## orthorhombic ordered Ge0.5Si0.5O2 (C2221), (101) surface plane
DFT (PBEsol) results
remark: may be polar
surface formation energy: 1.80 J/m²

## tetragonal CaInGaO4 (P4122)
a hybrid's calculation of manganese's light (HSE06 ΔSCF on r2SCAN+U's structure, scaled to measurement) results
photon energy of Mn(II) emission: 1.56 eV

## triclinic Ba4Mn4MoO3(PO4)(P2O7)3 (P1)
r2SCAN+U results
shear modulus: 28 GPa
Young modulus: 74 GPa

## triclinic LaBi22MoAs8Se24 (P1)
r2SCAN+rVV10 results
shear modulus: 18 GPa
Young modulus: 47 GPa

## rhombohedral NaSbTe2 (R-3m)
HSE06 hybrid DFT results
calculated band-gap energy: 1.17 eV
measured: NaSbTe2 (alloy, Fm-3m): band gap 0.47 eV

## triclinic ordered ReSe1.5S0.5 (P-1)
HSE06 hybrid DFT results
calculated band-gap energy: 1.87 eV

## rhombohedral ScGeTe3 (R-3), start: r²SCAN, carriers: electrons
G0W0 from r2SCAN, with spin-orbit coupling where it matters, at 300 K results
n-type DOS effective mass m_d* at the G₀W₀ level: 2.98 m_e

## monoclinic TiTaO3N (P21/c)
HSE06 hybrid DFT results
cell volume per atom: 10.2 A^3/atom

## orthorhombic Ba3PO2N2H (Pnma)
r2SCAN meta-GGA results
ρ: 5.42 g/cc
signed distance to the hull of all other phases (positive above): -43 meV per atom
cohesive energy of the solid: 4.85 eV per atom

## rhombohedral Sc2Nb2C3 (R-3m)
r2SCAN meta-GGA results
incompressibility: 158 GPa

## Er2Ti2O7 (Fd-3m)
HSE06 hybrid DFT results
cell volume per atom: 11.4 A^3/atom

## monoclinic Sn3Ta7O20 (Cc)
r2SCAN meta-GGA results
cell volume per atom: 13.1 A^3/atom